[DFT-PBEsol] orthorhombic TaSi (Pnma), +0.5% uniaxial strain along [001]: volume = 15.1 Å³/atom
[DFT-PBEsol] rhombohedral Ga5AlP2As4 (R3), +2.4% uniaxial strain along [1-100]: energy relative to the unstrained cell = 4.478 meV/atom, uniaxial stress, positive in tension = 2.705 GPa
[DFT-PBEsol] monoclinic GaNbO4 (P2/c): elastic Debye temperature = 554.8 K
[AM05] orthorhombic ZrTi3N4O2 (Amm2) (remark: doubtful: it includes the strain energy of another functional's geometry): energy of mixing from Zr2N2O and Ti2N2O in the I4/mmm structure = 21.54 meV/atom
[DFT (LDA)] CuLi (Pm-3m): density of states within about 0.2 eV of the Fermi level = 0.299 states/eV per atom
[r²SCAN+rVV10] orthorhombic MgZn3Te3Se (Amm2): formation energy = -0.67 eV/atom
[DFT-HSE06] inverse Heusler Co2NiGa (remark: without LO-TO splitting): highest zone-center phonon = 275 cm-1
[DFT-r2SCAN] Ti2Ir (I4/mmm): lattice constant a = 3.058 Å, lattice constant c = 9.773 Å, density = 10.46 g/cm³, mean distance to the nearest neighbour = 2.681 Å
[SevenNet-l3i5 (machine-learned potential)] Heusler HfNi2Ga: volume = 14.0 Å³/atom [measured: volume 13.81 Å³/atom (diffraction)]
[r²SCAN+D3(BJ)] cinnabar (HgS) (P3221), +1% biaxial strain in the (0001) plane (remark: without LO-TO splitting): highest zone-center phonon = 342 cm-1 [measured: unstrained HgS (cinnabar, P3121): highest zone-centre phonon 347.6 cm⁻¹ (powder, Raman spectroscopy)]
[r²SCAN+D3(BJ)] rhombohedral TiAs2S6 (R3), +0.75% biaxial strain in the (0001) plane: energy relative to the unstrained cell = 0.710 meV/atom, mean in-plane stress, positive in tension = 0.633 GPa
[B1WC] AgAlS2 (R-3m): theoretical band gap = 2.63 eV [measured: AgAlS2 (I-42d): band gap 3.13 eV (single crystal, room-temperature gap)]
[BLYP] trigonal SrBiAsO6 (P312): theoretical band gap = 1.26 eV
[MACE-MPA-0 (machine-learned potential)] orthorhombic Ta4W3Al (Pmmm): lowest optical phonon at the zone centre (negative if imaginary) = 70.85 cm⁻¹
[DFT-HSE06] hexagonal Ti2BP (P63/mmc): theoretical band gap = 0.00 eV
[DFT-r2SCAN] trigonal LiCdSBr (P3m1): formation energy = -1.28 eV/atom